Calculated properties

crystal	space group	system	theory	remark	result	experimental value
V2O5	-	sheet, +3% uniaxial strain along a shortest lattice vector	HSE06	-	E$_{vac}$ − E$_{VBM}$ 9.83 eV	-
Ge$_{4}$NiPt$_{2}$Ru	Pm	under 1.5 GPa	PBE	-	average volume per atom 15.5 Å^3/atom	-
Al$_{2}$InN$_{6}$Sc$_{3}$	Cm	(001)-plane biaxial strain: +1.5%	LDA	doubtful	average electron effective mass 0.49 m₀	-
ordered Ga$_{0.5}$Al$_{0.5}$As	P3m1	under 2 GPa	PBE+D3(BJ)	-	directional harmonic mean hole mass ⟨1/m$_{h}$*⟩⁻¹ 0.189 m₀	-
SnSi4C5	R3m	-	PET-OMat-S (machine-learned potential)	-	elastic constant C$_{44}$ 134.7 GPa	-
Al$_{4}$NPSb$_{2}$	R3m	-	PBEsol	-	average volume per atom 21.7 Å^3/atom	-
sodium lanthanum titanate (NaLaTi$_{2}$O$_{6}$)	Fm-3m	under 6 GPa	PBEsol	-	calculated smallest direct gap 1.844 eV	-
Al$_{2}$LaLuO$_{6}$	Pmma	Pmma configuration, 67% heteroatomic pairs	PBE	-	formation energy per atom -3.29 eV atom⁻¹	-
γ-titanium monohydride	P4$_{2}$/mmc	under biaxial strain of +2.4% in the (001) plane, other dimensions fixed	WC	-	lowest zone-centre optic mode frequency (negative when imaginary) 189.1 cm^-1	-
FeNiO$_{2}$	C2/m	uniaxial [010] strain of -2.25%	PBEsol	doubtful	electronic density of states near the Fermi level (within about 0.4 eV) 0.699 states/eV per atom	-
Sc2AlN3	Immm	+1% biaxial strain in the (001) plane, other dimensions held	MS2	doubtful	average electron effective mass 0.34 m₀	-
barium monosulfide (BaS)	P6$_{3}$/mmc	uniaxial [1-100] strain of +0.8%	PBE+D3	-	average volume per atom 33.0 Å^3/atom	unstrained BaS (Fm-3m): volume 32.58 Å³/atom (diffraction)
alpha-ditin pyrophosphate	-	-	PBE	-	calculated smallest direct gap 3.612 eV	-
FeSi-type ruthenium monosilicide	-	(001)-plane biaxial strain: +1%	PBEsol	-	calculated smallest direct gap 0.333 eV	unstrained RuSi (P213): band gap 0.31 eV (activated resistivity)
L12 Al$_{3}$Li	-	-	LDA	-	average volume per atom 15.7 Å^3/atom	-
BaHf$_{2}$O$_{6}$Sr	P4/mmm	shear strain of +1.5% between the [110] and [001] directions	r2SCAN	-	calculated VBM–CBM gap 4.18 eV	-
GaHgInTe$_{4}$	I-4	under biaxial strain of +2.25% in the (001) plane, other dimensions fixed	PBE	without LO-TO splitting	highest optical phonon frequency at Γ 188 cm^-1	-
AlAsInP	P3m1	under biaxial strain of -2.4% in the (0001) plane, other dimensions fixed	GW (G₀W₀@LDA)	-	calculated smallest direct gap 0.998 eV	-
tungstia (WO$_{3}$)	Cmcm	uniaxial strain ∥ [100]: -3%, transverse dimensions constant	PBEsol	-	average electron effective mass 0.34 m₀	unstrained WO3 (P21/c): electron mass 0.9 m_e (298 K, approximate value)
boron monophosphide (BP)	P-6m2	under biaxial strain of +2% in the (0001) plane, other dimensions fixed	LDA	-	lowest zone-centre optic mode frequency (negative when imaginary) 41.23 cm^-1	-
NiSn$_{8}$Zn	C222	-	PBE	-	electronic density of states near the Fermi level (within about 0.2 eV) 0.498 states/eV per atom	-
PbSiGe2	P-4m2	on the lattice of SnSiGe2	PBE	-	isotropic shear modulus μ (Hill approximation) 30.60 GPa; Young's modulus (Voigt–Reuss–Hill average) 78.96 GPa; elastic constant C$_{11}$ 107.1 GPa; elastic constant C$_{12}$ 35.87 GPa; elastic constant C$_{13}$ 47.06 GPa; elastic constant C$_{33}$ 90.44 GPa	-
niobium(IV) oxide (NbO$_{2}$)	C2/m	(100)-plane biaxial strain: -1.2%	r2SCAN	-	lattice parameter along the a axis 13.29 Å; unit-cell parameter b 3.820 Å; unit-cell parameter c 6.755 Å; theoretical density 5.171 g/cm3; ⟨d$_{NN}$⟩ 1.920 Å; shortest Nb–neighbor distance in the first coordination shell 1.777 Å	unstrained NbO2 (tetragonal, I41/a): density 5.9 g/cm³ (theoretical density)
NbSe$_{8}$Ti$_{3}$	Pm-3m	under 4.5 GPa	PBE	doubtful	electronic density of states near the Fermi level (within about 0.4 eV) 1.017 states/eV per atom; spin polarization P close to the Fermi level 31.60 %	-
Ga4AlP2As3	R3m	-2.25% biaxial strain in the (0001) plane, other dimensions held	PBE	-	calculated VBM–CBM gap 1.09 eV	-
tetradymite-type Sb$_{2}$SeTe$_{2}$	R-3m	(0001)-plane biaxial strain: +1.5%	PBE+D3(BJ)	-	strain energy 3.098 meV atom⁻¹; average in-plane normal stress (+ tensile, − compressive) 1.115 GPa	-
D019 Fe3Sn	P63/mmc	spins alternating (0001) planes	PBEsol	doubtful: it includes the strain energy of another functional's geometry	energy difference E − E(FM start) 161.4 meV per Fe atom	-
InF3	Pm-3m	-3.6% biaxial strain in the (001) plane	PBEsol	doubtful	directional harmonic mean hole mass ⟨1/m$_{h}$*⟩⁻¹ 0.844 m₀	-
AsNi$_{6}$P$_{3}$Sc	P-6m2	-	rev-vdW-DF2	-	average volume per atom 12.4 Å^3/atom	-
PbSiSn$_{2}$	Pmm2	uniaxial [010] strain of +0.75%	PBEsol	doubtful	electronic density of states near the Fermi level (within about 0.2 eV) 0.112 states/eV per atom	-
ordered CdS$_{0.5}$Se$_{0.5}$	P3m1	under 1.5 GPa	PBEsol	without LO-TO splitting	highest optical phonon frequency at Γ 274 cm^-1	-
AgCoSi$_{2}$	Pmn2$_{1}$	-	revTPSS	doubtful: it includes the strain energy of another functional's geometry	formation energy per atom -0.01 eV atom⁻¹	-